DFT results

Experiment gives Co0.5Pd0.5 (alloy, Fm-3m) an ordered moment of 1.97 μB (for Co, magnetic diffuse neutron scattering). Experiment gives CoPd (alloy, Fm-3m) an ordered moment of 0.35 μB (for Pd, neutron diffuse scattering). At the r2SCAN meta-GGA level, tetragonal Co-Pd compound CoPd (space group P4/mmm) shows a Co local moment of 2.17 Bohr magnetons and a Pd local moment of 0.37 Bohr magnetons.
According to r2SCAN meta-GGA, Cr5Se6 (space group P-31c) has a Se local moment of -0.13 Bohr magnetons.
According to r2SCAN meta-GGA, tetragonal CrNi12Si3 (chromium nickel silicide) (space group P4/mmm) has a Cr local moment of 2.26 Bohr magnetons.
At the r²SCAN+U level, cubic Cu3Ir4O12 (copper iridium oxide) (space group Im-3) shows a Cu local moment of 0.63 Bohr magnetons, an Ir local moment of 0.57 Bohr magnetons and an O local moment of 0.25 Bohr magnetons.
According to r2SCAN meta-GGA, CsIrV2O8 (space group P-3) has an Ir local moment of 0.77 Bohr magnetons.
According to r²SCAN+U+rVV10, trigonal Cs3Cu2MnBr9 (cesium copper manganese bromide) (space group P-3m1) has a Cu local moment of -0.43 Bohr magnetons and a Mn local moment of 4.38 Bohr magnetons.
According to r2SCAN meta-GGA, monoclinic Ba2ZnF7 (barium zinc fluoride) (space group C2/c) has a Zn local moment of 0.18 Bohr magnetons.
According to r2SCAN meta-GGA, triclinic Cs2KCmF6 (space group P-1) has a Cm magnetic moment of 6.35 Bohr magnetons.
According to r2SCAN meta-GGA, monoclinic Rh-Pt-Zn compound Rh2Pt8Zn (space group C2/m) has a Rh local moment of 0.41 Bohr magnetons.
At the r2SCAN meta-GGA level, Ca2Rh2O7 (space group Fd-3m) shows a Rh local moment of 0.84 Bohr magnetons.
According to r2SCAN meta-GGA, cubic Mn-Pt-Cu-Ga compound MnPtCuGa (space group F-43m) has a Mn local moment of 3.85 Bohr magnetons, a Pt local moment of 0.10 Bohr magnetons and a Ga local moment of -0.07 Bohr magnetons.
At the r2SCAN meta-GGA level, tetragonal Mn-Co-Rh-Ga compound MnCoRh4Ga2 (space group P4/mmm) shows a Mn local moment of 3.87 Bohr magnetons, a Co local moment of 2.30 Bohr magnetons and a Rh local moment of 0.50 Bohr magnetons.